Calculated properties

DFT (PBEsol) run on willemite-II Si3N4 (I-43d) finished: ν_VRH = 0.264, calculated Vickers hardness (empirical relation) = 22.09 GPa, polycrystalline longitudinal elastic wave velocity v_l = 11.48 km s⁻¹, transverse sound velocity v_t of the polycrystalline aggregate = 6.501 km s⁻¹, θ_D^el = 1012 K; vs observed: Si3N4 (cubic spinel (gamma), Fd-3m): longitudinal speed of sound = 12.55 km/s (ceramic, Brillouin scattering); Si3N4 (phase not stated): Poisson's ratio = 0.24 (ceramic, sintered), transverse speed of sound = 6.3 km/s, Debye temperature = 1248 K; Si3N4 (β, P63/m): Vickers hardness = 1530 kgf/mm² (ceramic, hot-pressed at 2023 K, grain size 0.63 um)